First-principles data

PBE predicts that phosphorus replacing selenium in rhombohedral ordered Cd$_{0.5}$Zn$_{0.5}$Se$_{0.25}$Te$_{0.75}$ (R3m) (1 of 4 replaced) has a calculated widest gap near the Fermi level of 0.643 eV and a calculated gap between filled and empty levels of 0.000 eV.
PBE+D3(BJ) predicts that the neutral nitrogen vacancy (site 2 of 3) in monoclinic ordered In$_{0.4}$Ga$_{0.6}$N (C2) (supercell of 30 atoms) has a calculated widest gap near the Fermi level of 1.789 eV and a calculated gap between filled and empty levels of 0.000 eV. In experiments on In0.4Ga0.6N (alloy, P63mc), the band gap is 2.05 eV (film, optical transmission).
HSE06 predicts that silicon replacing phosphorus in tetragonal LiZnPS$_{4}$ (I-4) (1 of 5 replaced) has a calculated widest gap near the Fermi level of 3.699 eV, a calculated gap between filled and empty levels of 0.179 eV, a net spin moment of the cell of 1 μB and a largest spin moment on one atom of 0.127 μB. When undoped LiZnPS4 (I-4) is measured, the band gap is 3.38 eV (powder, optical gap).
WC gives a neutral N interstitial in GeSi2N4 (Cc) (28-atom cell) a calculated widest gap near the Fermi level of 1.230 eV and a calculated gap between filled and empty levels of 0.461 eV.
r²SCAN gives carbon replacing nitrogen (site 4 of 4) in trigonal tin nitride Sn$_{3}$N$_{4}$ (P31c) (1 of 16 replaced) a calculated widest gap near the Fermi level of 0.734 eV and a calculated gap between filled and empty levels of 0.734 eV. Experiment gives undoped Sn3N4 (γ, spinel, Fd-3m) a band gap of 1.6 eV (direct, approximate).
PBE+D3(BJ) predicts that a neutral Se-on-S antisite in WSSe (P-3m1) (24-atom cell) has a calculated widest gap near the Fermi level of 0.739 eV and a calculated gap between filled and empty levels of 0.739 eV. In the lab, WSSe (P3m1) shows an optical gap of 1.84 eV (film, 1 layer, photoluminescence band centre).
HSE06 predicts that ferroelectric LiNbO$_{3}$ (R3c) has a calculated widest gap near the Fermi level of 4.931 eV and a calculated gap between filled and empty levels of 4.931 eV. Experiment gives LiNbO3 (R3c) a band gap of 4.2 eV (trigonal, single crystal).
PBE+D3(BJ) gives the neutral cadmium vacancy in tetragonal ordered Cd$_{0.5}$Hg$_{0.5}$I$_{2}$ (P-4m2) (supercell of 24 atoms) a calculated widest gap near the Fermi level of 0.823 eV and a calculated gap between filled and empty levels of 0.554 eV.
WC gives tetragonal barium hafnium sulfide Ba$_{2}$HfS$_{4}$ (I4/mmm) a calculated widest gap near the Fermi level of 0.823 eV and a calculated gap between filled and empty levels of 0.823 eV.
HSE06@PBE predicts that the neutral oxygen vacancy in alpha-quartz GeO$_{2}$ (supercell of 27 atoms) has a calculated widest gap near the Fermi level of 4.616 eV and a calculated gap between filled and empty levels of 4.616 eV. When undoped GeO2 (hexagonal, quartz type, P3121) is measured, the band gap is 6.6 eV.
HSE06 gives hexagonal perovskite RbNiCl$_{3}$ a calculated widest gap near the Fermi level of 3.991 eV, a calculated gap between filled and empty levels of 3.991 eV and a largest spin moment on one atom of 1.625 μB. Experimentally, RbNiCl3 (P63/mmc) has an ordered moment of 1.2 μB (for Ni, neutron diffraction).
HSE06@PBE gives Cl substituting for O (site 1 of 5) in Y2GeSiO7 (Cm) (1 in 21) (remark: doubtful) a calculated widest gap near the Fermi level of 2.157 eV.
HSE06 gives a neutral boron-on-phosphorus antisite in hexagonal AlBNP (P-6m2) (48-atom supercell, +1.5% in-plane biaxial strain, (0001)-oriented in the ordered crystal's frame) (remark: doubtful) a calculated widest gap near the Fermi level of 0.611 eV.
PBEsol gives the neutral magnesium vacancy (site 2 of 3) in rhombohedral magnesium zinc oxide Mg$_{3}$Zn$_{4}$O$_{7}$ (R3m) (supercell of 42 atoms) (remark: doubtful: the moment doesn't fit the electron count, so bands are partly filled on this k-mesh) a calculated widest gap near the Fermi level of 1.208 eV and a calculated gap between filled and empty levels of 0.000 eV.
PBEsol predicts that the neutral arsenic vacancy in tetragonal Ga$_{3}$P$_{2}$As (P-4m2) (supercell of 24 atoms) has a calculated widest gap near the Fermi level of 0.243 eV and a calculated gap between filled and empty levels of 0.000 eV.
r²SCAN predicts that rutile MgF$_{2}$ (P4$_{2}$/mnm) has a calculated widest gap near the Fermi level of 8.072 eV and a calculated gap between filled and empty levels of 8.072 eV. In experiments on it, the band gap is 12.2 eV.
PBEsol predicts that monoclinic barium lanthanum niobium oxide Ba$_{2}$LaNbO$_{6}$ (C2/m) has a calculated widest gap near the Fermi level of 3.127 eV and a calculated gap between filled and empty levels of 3.127 eV.
PBEsol gives strontium replacing barium in tetragonal barium zirconium tin oxide Ba$_{2}$ZrSnO$_{6}$ (P4/mmm) (1 of 6 replaced) a calculated widest gap near the Fermi level of 2.398 eV and a calculated gap between filled and empty levels of 2.398 eV. Experiment gives undoped BaZr0.5Sn0.5O3 (alloy, Pm-3m) a band gap of 4.2 eV (UV-vis diffuse reflectance at room temperature).
HSE06@PBE predicts that a neutral P-on-As antisite (next to 4 In) in In5AlP4As2 (P3m1) (36-atom cell) has a calculated widest gap near the Fermi level of 1.244 eV and a calculated gap between filled and empty levels of 1.244 eV.
PBEsol predicts that antimony replacing cadmium (site 1 of 4) in rhombohedral Cd$_{6}$SSe$_{5}$ (R3) (1 of 12 replaced) (remark: doubtful) has a calculated widest gap near the Fermi level of 0.657 eV and a calculated gap between filled and empty levels of 0.000 eV.
PBE gives beta-Ge$_{3}$N$_{4}$ a calculated widest gap near the Fermi level of 1.865 eV and a calculated gap between filled and empty levels of 1.865 eV.
HSE06 gives willemite-II Si$_{3}$N$_{4}$ (I-43d) a calculated widest gap near the Fermi level of 5.461 eV and a calculated gap between filled and empty levels of 5.461 eV. In experiments on Si3N4 (amorphous), the band gap is 5.0 eV (stoichiometric).
LDA gives a neutral Sn vacancy (site 1 of 3) in Sn3Ge2SiN8 (Pm) (28-atom cell) (remark: doubtful) a calculated widest gap near the Fermi level of 0.278 eV.
PBEsol predicts that the neutral magnesium vacancy in monoclinic ordered Mg$_{0.25}$Cd$_{0.5}$Zn$_{0.25}$O (Pm) (supercell of 32 atoms) has a calculated widest gap near the Fermi level of 0.664 eV and a calculated gap between filled and empty levels of 0.000 eV.